Calculations on Ba3La (I4/mmm) with GGA-PBEsol yield a near-Fermi-level density of states (DOS, window half-width ≈ 0.2 eV) of 1.564 states/eV per atom, a Fermi-surface average of vF of 3.421 10⁵ m/s, a VRH shear modulus G of 8.51 GPa, a Hill Young's modulus EH of 20.44 GPa, a c11 of 16.78 GPa and a c12 of 8.70 GPa. Calculations on Cu2TiTe3 (Imm2) with r2SCAN meta-GGA yield a cell volume per atom of 27.2 Å³/atom. In the lab, Cu2TiTe3 (C2/m) shows a volume of 23.34 Å³/atom (diffraction). Calculations on La3Zn2 (Immm) with PET-OMat-S (machine-learned potential) yield a cell volume per atom of 28.5 Å³/atom. Calculations on Sn3Ge2SiN8 (R3m) with r2SCAN meta-GGA yield a hole effective mass mh* harmonically averaged over directions of 0.659 m_e. With r2SCAN meta-GGA, we obtain for K2CaCl4 (C2/m) (under biaxial strain of +1% in the (010) plane) a cell volume per atom of 29.2 Å³/atom. With PET-OMat-S (machine-learned potential), we obtain for ZnFe7N2 (I4/mmm) a lowest ω_opt(Γ) (< 0 if imaginary) of 57.97 1/cm. Calculations on CsLiSnBr4Cl2 (C2) (-3% biaxial strain parallel to (001), zero out-of-plane strain) with GGA-PBEsol (remark: without LO-TO splitting) yield an ω_max(Γ) of 311 1/cm. Calculations on SrTiSi2O7 (Cmcm) (+1.5% axial strain in the [001] direction) with r2SCAN meta-GGA yield a lattice parameter a of 5.331 Å, a lattice parameter b of 14.42 Å, a c-axis length of 7.189 Å, a density of 3.651 g cm⁻³, a mean nearest-neighbour distance of 1.717 Å and a shortest bond length from O to its first coordination sphere of 1.589 Å. Calculations on SrIrRhB2 (I-4m2) with HSE12s yield a near-Fermi-level density of states (DOS, window half-width ≈ 0.2 eV) of 0.050 states/eV per atom, a VRH shear modulus G of 75.90 GPa, a Hill Young's modulus EH of 184.5 GPa, a c11 of 338.8 GPa, a c12 of 101.3 GPa and a c13 of 22.55 GPa. With GGA-PBEsol, we obtain for B2 VFe a near-Fermi-level density of states (DOS, window half-width ≈ 0.4 eV) of 1.306 states/eV per atom, a DOS spin polarization near EF of 48.10 %, a maximum zone-centre phonon frequency ω_max of the modelled cell of 304.9 1/cm and a maximum atom-resolved spin moment of 0.953 Bohr magnetons. As measured, VFe (Pm-3m) has an ordered moment of 1.14 μB (CsCl type, ordered, for Fe, approximate, derived from sublattice moments of 80% ordered sample). Calculations on MgCd2S3 (Immm) with GGA-PBEsol yield a cell volume per atom of 18.9 Å³/atom. With GGA-PBEsol, we obtain for Li2TlI3 (P-4m2) a theoretical minimum direct band gap of 3.011 eV. With DFT-LDA, we obtain for Mg2CdZnTe4 (Pmm2) (under +1.12% shear between [010] and [100]) an elastic strain energy of 0.287 meV/atom and a shear stress of 0.120 GPa. Calculations on MgCaTe2 (P4/mmm) with GGA-PBEsol yield a theoretical E_gap of 0.16 eV. With GGA-PBEsol, we obtain for Nb2WAl3 (R-3m) a lowest ω_opt(Γ) (< 0 if imaginary) of 79.38 1/cm, a phonon-induced electrical resistivity parallel to the basal plane at 300 K of 72.17 uOhm cm, a phonon-limited electrical resistivity ρc at 300 K of 43.49 uOhm cm, an electron-phonon coupling constant λ of 0.768 and a conduction-electron mean free path at 300 K of 2.652 nm. With GGA-PBEsol, we obtain for KReCl6 (R-3) a near-Fermi-level density of states (DOS, window half-width ≈ 0.2 eV) of 0.547 states/eV per atom, a DOS spin polarization near EF of 99.97 %, a VRH shear modulus G of 4.77 GPa, a Hill Young's modulus EH of 12.58 GPa, a c11 of 14.47 GPa and a c12 of 7.19 GPa.